DFT results

compound	symmetry	system	functional	remark	result	experiment
hexagonal Mg3PtSi3Ge2	#189	-	DFT-HSE06	-	calculated band gap 0.0 eV	-
orthorhombic intermetallic Ta6AgAu3	#38	-	PET-OMat-S (machine-learned potential)	-	average volume per atom 18 A^3/atom	-
monoclinic CoAs2	-	-	DFT-r2SCAN	-	a-axis lattice constant 5.887 angstrom; cell length b 5.847 angstrom; c-axis length 5.937 angstrom; density ρ 7.536 g/cc; mean nearest-neighbour distance 2.327 angstrom; lattice angle β of the conventional cell 115.8 degrees	a = 5.911, b = 5.868, c = 5.959 Å (powder, on the paper's own axes), density 7.49 g/cm³ (arsenopyrite, 298 K)
rhombohedral La6BiAsO12	#148	-	DFT-PBEsol	-	average volume per atom 17 A^3/atom	-
rhombohedral titanium nitride (Ti3N)	#167	-	RPA@r²SCAN	-	E_form -1.0 eV per atom	-
rhombohedral Na3MoO3F3	#146	-3% biaxial strain in the (0001) plane	DFT-PBEsol	without LO-TO splitting	top zone-centre optical mode 912 cm-1	-
triclinic calcium gold fluoride (CaAuF5)	#2	-	DFT-PBEsol	-	calculated lowest direct band-gap energy E_dir 2.563 eV	-
MgSnSiO5	Cc	-	B3LYP	-	calculated band gap 5.4 eV	-